First-principles data

compound	space group	case	measured	functional	remark	result
NbRhSn half-Heusler	-	[111] axis strained uniaxially by +1.5%	unstrained NbRhSn (F-43m): volume 19.21 Å³/atom (diffraction)	PET-MAD-S 1.6 (machine-learned potential)	-	volume 19.6 Å³/atom
Ba2SeH2	P-3m1	at 4 GPa	-	DFT-r2SCAN	-	computed band gap 2.30 eV
RbMoSeO6	P312, #149	[11-20] axis strained uniaxially by +3%	-	DFT-PBEsol	-	computed band gap 0.00 eV
CuCoP	F-43m, #216	-	-	MACE-MPA-0 (machine-learned potential)	-	formation energy -0.25 eV/atom
ScPd2Cu	P4/mmm, #123	-	-	HSE12s	-	computed band gap 0.00 eV
HfTaNbAu	F-43m, #216	-	-	DFT-HSE06	-	volume 18.3 Å³/atom
Ti3IrGa5	P-62m, #189	using the Zr3IrGa5 cell parameters	-	r2SCAN+SOC	-	density of states within about 0.2 eV of the Fermi level 0.608 states/eV per atom
Y2ZrN3	C2/m	-	-	DFT-PBEsol	-	volume 13.3 Å³/atom
Pd3CuZn2	P4/mmm, #123	-	-	DFT-HSE06	without LO-TO splitting	highest zone-center phonon frequency 203 cm-1
CsKGe2F6	Pm, #6	-	-	DFT-HSE06	-	computed smallest direct gap 5.010 eV
TlHfS2Cl	P21/m, #11	[010] axis strained uniaxially by +3%	-	DFT-r2SCAN	-	static dielectric constant 24.1
MgNiP	P4/nmm, #129	-	-	DFT-HSE06	-	volume 14.0 Å³/atom
Sr2MgAu	Amm2	-	-	PET-OMat-S (machine-learned potential)	-	bulk modulus 23 GPa
Ta3AlC2 MAX phase	-	[1-100] axis strained uniaxially by +1%	-	AM05	-	density of states within about 0.4 eV of the Fermi level 0.202 states/eV per atom
Sc4Co	I4/m	-	-	MACE-MPA-0 (machine-learned potential)	-	lowest optical phonon at the zone centre (negative if imaginary) 96.88 cm⁻¹
PtPd2Cu	P4/mmm, #123	-	-	DFT-HSE06	-	computed band gap 0.00 eV